First-principles data

[r2SCANh] Ba2SmInTe5 (Cmc21), on the r2SCAN+rVV10 structure (remark: 4f levels left out): calculated direct band gap = 1.48 eV
[vdW-DF3-opt2] Au2Lu (I4/mmm, No. 139): average volume per atom = 19.7 Å3/atom
[DFT-PBE] spinel ZnCr2S4 (Fd-3m): incompressibility = 87 GPa; vs measured: bulk modulus 96 GPa (300 K, synchrotron powder XRD in a diamond anvil cell with helium)
[B3LYP] PtSe2 (P-3m1), on the r2SCAN structure (remark: it relaxed far from the starting structure): calculated direct band gap = 1.61 eV
[DFT-PBEsol] zinc telluride: isotropic modulus of rigidity = 24.1 GPa, isotropic Young's modulus = 62.3 GPa, effective isotropic Poisson ratio = 0.293, single-crystal elastic constant C11 = 71.2 GPa, single-crystal elastic constant C12 = 39.7 GPa, single-crystal elastic constant C13 = 39.7 GPa; vs measured: shear modulus 23.5 GPa, Young's modulus 61.1 GPa, Poisson's ratio 0.31, C11 71.3 GPa (300 K), C12 40.7 GPa (cubic)
[r2SCAN+D4] thallium selenide iodide (P4/mnc, No. 128): calculated direct band gap = 1.92 eV; vs measured: band gap 1.86 eV (tetragonal, direct)
[optB88-vdW] EuF2 (Fm-3m): formation energy = -3.99 eV/atom; vs measured: formation enthalpy -1188 kJ/mol, or -4.104 eV/atom
[revTPSS] hcp magnesium metal (remark: the same as without the splitting, since it has no polar mode): NAC-corrected ω_max at Γ = 252 1/cm
[r2SCAN0] chalcopyrite copper indium ditelluride: calculated energy band gap = 1.95 eV; vs measured: band gap 1.01 eV (chalcopyrite)
[HSE06+D3] PtTe (R-3m, No. 166): cell length a = 3.924 angstrom, length of lattice vector c = 19.203 angstrom; vs measured: a = 3.961, c = 19.815 Å (ZrCl-type rhombohedral, 200 K, hexagonal setting, single crystal x-ray diffraction)
[DFT-PBE] double perovskite tricalcium tungstate: cell length a = 5.572 angstrom, cell length b = 5.853 angstrom, length of lattice vector c = 9.794 angstrom, unit cell parameter beta = 124.48 degrees; vs measured: a = 5.54, b = 5.79 Å (powder XRD, on the paper's own axes)
[RPA] Fe3Y (R-3m, No. 166), on the r2SCAN structure: formation energy = -0.08 eV/atom
[revPBE+D3] cubic Laves phase Pt2Pr: average volume per atom = 19.1 Å3/atom; vs measured: volume 19.09 Å³/atom (diffraction)
[revTPSS] NaSi3BO8 (P-1, No. 2): single-crystal elastic constant C33 = 104 GPa, single-crystal elastic constant C44 = 54.9 GPa, single-crystal elastic constant C66 = 34.3 GPa
[HSE06+D3] BiCsGeS4 (P2_1/c, No. 14): cell length a = 6.457 angstrom, cell length b = 6.742 angstrom, length of lattice vector c = 18.725 angstrom, unit cell parameter beta = 111.24 degrees
[r2SCANh] wurtzite copper(I) hydride: isotropic modulus of rigidity = 38.4 GPa, isotropic Young's modulus = 104 GPa, effective isotropic Poisson ratio = 0.349, single-crystal elastic constant C11 = 165 GPa, single-crystal elastic constant C12 = 90.2 GPa, single-crystal elastic constant C13 = 88.6 GPa